{"compound": "monoclinic LiSb₃O₈", "space_group": "P2₁/c, No. 14", "system": "under an applied pressure of 6 GPa", "method": "r²SCANh", "calculated E_gap [eV]": 2.89}
{"compound": "MnSe2", "space_group": "Pnma", "method": "PBEsol", "calculated E_gap [eV]": 0.00}
{"compound": "cubic NiNaF₃", "space_group": "Pm-3m, No. 221", "system": "using the NiHgF₃ cell parameters", "method": "WC", "calculated E_gap [eV]": 0.56}
{"compound": "ordered Cd₀.₅Zn₀.₅Cl₂", "system": "2D form", "method": "PW91", "calculated E_gap [eV]": 3.99}
{"compound": "tetragonal CaPbF₄", "space_group": "P4/nmm, No. 129", "method": "optB88-vdW", "calculated E_gap [eV]": 4.13}
{"compound": "Zr2GeSiO8", "space_group": "P-4m2", "system": "+1.5% biaxial strain in the (100) plane", "method": "PBE0@PBE", "calculated E_gap [eV]": 7.07}
{"compound": "cubic ordered NaBr₀.₇₅Cl₀.₂₅", "space_group": "Pm-3m, No. 221", "system": "(001) biaxial strain, ε = +1%", "method": "LDA", "calculated E_gap [eV]": 4.22}
{"compound": "monoclinic SnGeSeTe", "space_group": "Pm, No. 6", "method": "GW (G0W0 from PBE)", "calculated E_gap [eV]": 0.45}
{"compound": "orthorhombic Ba₃In₂O₃Se₃", "space_group": "Imm2, No. 44", "method": "PBEsol0", "calculated E_gap [eV]": 1.81}
{"compound": "tetragonal Ag₆InSn", "space_group": "P4/mmm, No. 123", "system": "(001) biaxial strain, ε = -1.5%", "method": "r2SCAN", "calculated E_gap [eV]": 0.00}
{"compound": "rhombohedral MgSb₂TiS₆", "space_group": "R3, No. 146", "method": "PBEsol+U", "calculated E_gap [eV]": 0.69}
{"compound": "hexagonal Si₃P₄", "space_group": "P6₃/m, No. 176", "method": "RPBE", "remark": "doubtful: so small a gap may close between the k-points", "calculated E_gap [eV]": 0.06}
{"compound": "monoclinic ZnSn₂GeO₄", "space_group": "Cm, No. 8", "method": "HSE06@PBE", "calculated E_gap [eV]": 2.14}
{"compound": "rhombohedral ordered Mg₀.₅Zn₀.₅Te", "space_group": "R3m, No. 160", "system": "-1.5% axial strain along [11-20] at fixed cross-section", "method": "HSE06@PBE", "calculated E_gap [eV]": 2.19}
{"compound": "Al2PAs", "space_group": "P3m1", "system": "-1% uniaxial strain along [0001]", "method": "PW91", "calculated E_gap [eV]": 1.69}
{"compound": "HgGeTe2", "system": "sheet, +1.2% biaxial strain in its plane", "method": "HSE06", "calculated E_gap [eV]": 0.39}
{"compound": "chalcopyrite AgAlSe₂", "space_group": "I-42d, No. 122", "system": "(100) biaxial strain, ε = -1.5%", "expt.": "unstrained AgAlSe2 (chalcopyrite, I-42d): band gap 2.55 eV", "method": "PBE+D3(BJ)", "calculated E_gap [eV]": 1.13}
{"compound": "orthorhombic BaSrZr₂O₆", "space_group": "Pmm2, No. 25", "system": "ε_[010] = -0.5%, uniaxial", "method": "PBEsol", "calculated E_gap [eV]": 3.24}
{"compound": "hexagonal Mg₄Ga₂O₇", "space_group": "P6₃/mmc, No. 194", "method": "HSE06@PBE", "calculated E_gap [eV]": 4.10}
{"compound": "trigonal Al₃NP₂", "space_group": "P3m1, No. 156", "system": "(0001)-plane biaxial strain: +3%, cell clamped out of plane", "method": "B3LYP", "calculated E_gap [eV]": 1.46}
{"compound": "Mg2SbTe2", "space_group": "P63/mmc", "method": "LDA", "calculated E_gap [eV]": 0.00}
{"compound": "monoclinic ordered WS₀.₅Se₁.₅", "space_group": "C2/m, No. 12", "method": "rev-vdW-DF2", "calculated E_gap [eV]": 0.90}
{"compound": "trigonal Sn₅Si₇", "space_group": "P3m1, No. 156", "method": "revPBE", "calculated E_gap [eV]": 0.00}
{"compound": "Ge₂PBr", "system": "2D form", "method": "HSE06", "calculated E_gap [eV]": 1.74}
{"compound": "rhombohedral Hf₈C₅", "space_group": "R-3m, No. 166", "method": "PBEsol", "calculated E_gap [eV]": 0.00}
{"compound": "orthorhombic ordered Sn₀.₅Ge₀.₅", "space_group": "Imm2, No. 44", "system": "ε_[010] = +1.2%, uniaxial", "method": "PBEsol", "calculated E_gap [eV]": 0.00}
{"compound": "cubic LaAlO₃", "expt.": "LaAlO3 (R-3c): band gap 5.6 eV (single crystal, optical measurement)", "method": "PBE0@PBE", "calculated E_gap [eV]": 5.81}
{"compound": "tetragonal NaOH", "space_group": "P4/nmm, No. 129", "method": "GW (G0W0 from PBE)", "calculated E_gap [eV]": 6.32}
{"compound": "tetragonal AlPS₄", "space_group": "P-42c, No. 112", "method": "rev-vdW-DF2", "calculated E_gap [eV]": 2.30}
{"compound": "monoclinic Fe₉CoPt₂", "space_group": "P2/m, No. 10", "method": "LDA", "calculated E_gap [eV]": 0.00}
{"compound": "zincblende Si₀.₅Sn₀.₅", "method": "PW91", "calculated E_gap [eV]": 0.33}
{"compound": "orthorhombic ordered Ga₀.₇₅Al₀.₂₅P", "space_group": "Pmm2, No. 25", "method": "PBE", "calculated E_gap [eV]": 1.60}